Calculated properties

Experiment gives SnS (Pnma) an electron affinity of 3.65 eV (single crystal, 300 K, XPS and IPES).
Q: What does HSE06@PBE give for the (010) surface of alpha-SnS [Pnma] (4.0 Å film)?
A: The electron affinity is 3.66 eV.

In experiments on Fe (Im-3m), the work function is 4.67 eV ((001) face).
Task: estimate the r2SCAN+rVV10 result for a (001) slab of Fe (iron) [Fm3̄m] (t_film = 13.6 Å) (remark: doubtful).
Answer: work function 5.06 eV

Q: What does PBE give for neutral O in an interstitial position (Oᵢ) in Si₃C [P4̄m2] (32-atom simulation cell)?
A: The largest shift of a host atom is 0.825 Å.

Q: What does r2SCAN+D3(BJ) give for CdZnCl2Br2 [Cm]?
A: The volume is 25.0 Å³/atom.

Q: What does PBE0@PBE give for MgZn4S5 [I-4]?
A: The calculated smallest direct gap is 4.334 eV.

Task: estimate the r2SCAN+D3(BJ) result for Ga substituting for Pt (Ga_Pt) (site 2 of 3) in Pt₃TeSe₅ [P3m1] (1 in every 12 substituted).
Answer: substitution energy -0.45 eV

Q: What does PBEsol give for SnSi₃ (tin silicide) [C2/m]?
A: The elastic Debye temperature is 418.7 K.

Measurements on VTe2 (C2/m) find a volume of 24.47 Å³/atom (diffraction).
Task: estimate the LDA result for 2H-vanadium ditelluride.
Answer: volume 23.9 Å³/atom

Measurements on NbN (P-6m2) find a volume of 10.44 Å³/atom (diffraction).
Task: estimate the r²SCAN result for WC-type niobium mononitride [P6̄m2].
Answer: volume 10.9 Å³/atom

Task: estimate the WC result for a (112̄0) slab of MgPtO₂ (magnesium platinum oxide) [R3̄m] (t_film = 4.5 Å).
Answer: work function 4.31 eV

Q: What does MACE-MPA-0 (machine-learned potential) give for Au substituting for Zn in SrZn2P2 [P-3m1] (1 in 12)?
A: The substitution energy is 0.62 eV.

Task: estimate the PBE result for a (001) slab of AlN (aluminum nitride) [Fm3̄m] (t_film = 6.1 Å).
Answer: surface energy 1.33 J/m2

Q: What does LDA give for the (11-20) surface of Mg2PCl [P-6m2] (13.4 Å film)?
A: The ionization energy is 5.16 eV.

Experimentally, Pd (fcc, Fm-3m) has a mean surface energy of 2.1 J/m².
Task: estimate the SevenNet-l3i5 (machine-learned potential) result for the (110) surface of Pd [Fm-3m] (9.6 Å film).
Answer: surface energy 1.34 J/m2

Task: estimate the LDA result for Zn₆Al₃GaO₁₂ (zinc aluminum gallium oxide) [Pm].
Answer: volume 10.4 Å³/atom

Task: estimate the rSCAN result for AlIn₃Sb₄ (aluminum indium antimonide) [P4̄3m] (remark: doubtful: it includes the strain energy of another functional's geometry).
Answer: formation energy -0.25 eV/atom

Task: estimate the PW91 result for the (100) surface of Sr2HfRuO6 [I4/m] (5.6 Å film) (remark: doubtful: it includes the strain energy of another functional's geometry).
Answer: surface energy 1.26 J/m2

Task: estimate the PBE result for La substituting for Hf (La_Hf) in HfSnS₂Se₂ [Pm] (1 in every 4 substituted) (remark: doubtful: it includes the strain energy of another functional's geometry).
Answer: substitution energy 0.38 eV

Task: estimate the rSCAN result for NiIr [P4/mmm].
Answer: volume 12.4 Å³/atom

As measured, Ba0.5Sr0.5TiO3 (alloy, Pm-3m) has an optical gap of 3.96 eV (film).
Task: estimate the PBEsol result for N substituting for O (N_O) (site 4 of 4) in BaSrTi₂O₆ (BST50) [P4mm] (8.33% N substitution).
Answer: calculated widest gap near the Fermi level 1.248 eV and calculated gap between filled and empty levels 0.000 eV

Task: estimate the PBEsol result for a neutral Ba interstitial in Ba7Ga4As9 [Pmmn] (40-atom cell, from the pure elements) (remark: doubtful).
Answer: formation energy 1.12 eV

Q: What does PBEsol give for a (110) slab of Hf-Ta compound Hf₂Ta₃ [C2/m] (t_film = 8.8 Å) (remark: doubtful: it includes the strain energy of another functional's geometry)?
A: The surface energy is 2.55 J/m2.

Task: estimate the PET-OMat-S (machine-learned potential) result for Ga₄PN₃ [P4̄3m].
Answer: volume 13.8 Å³/atom

Q: What does r²SCAN give for a (100) slab of SrAgSF [P4/nmm] (t_film = 8.1 Å)?
A: The calculated smallest direct gap is 1.268 eV.

Task: estimate the r²SCAN result for Pb substituting for Zr in ZrTi3N4 [Pm-3m] (1 in 4).
Answer: density of states within about 0.4 eV of the Fermi level 0.405 states/eV per atom

Task: estimate the AM05 result for a 2D sheet of CdTiBr₆ (cadmium titanium bromide).
Answer: ionization energy 6.92 eV

Task: estimate the PBE+D3(BJ) result for a 2D sheet of BiSbSeTe₂ [Pm] (1 monolayer).
Answer: mean distance to the nearest neighbour 2.956 Å, height between the outermost atoms 7.405 Å, lattice constant a 4.218 Å and lattice constant b 7.318 Å

Q: What does PBEsol give for a (100) slab of Mg₂Cd₂HgTeSe₄ [C2] (t_film = 9.7 Å)?
A: The surface energy is 0.57 J/m2.

When bulk PbS0.5Se0.5 (alloy, Fm-3m) is measured, the band gap is 0.33 eV (300 K).
Task: estimate the revPBE result for a (112̄0) slab of Pb₂SSe [R3̄m] (t_film = 8.5 Å).
Answer: calculated smallest direct gap 1.261 eV

Task: estimate the HSE06@PBE result for a (001) slab of SnGeO₄ [I4₁/a] (t_film = 10.7 Å).
Answer: calculated band gap 3.02 eV

Task: estimate the PBE+D3(BJ) result for a 2D sheet of Sn₄S₃Se₅ [Pm] (2-layer slab) (remark: doubtful).
Answer: ionization energy 5.95 eV

Task: estimate the LDA result for a (112̄0) slab of Mg₂CdZnO₄ (magnesium cadmium zinc oxide) [P3m1] (t_film = 4.9 Å).
Answer: calculated smallest direct gap 1.843 eV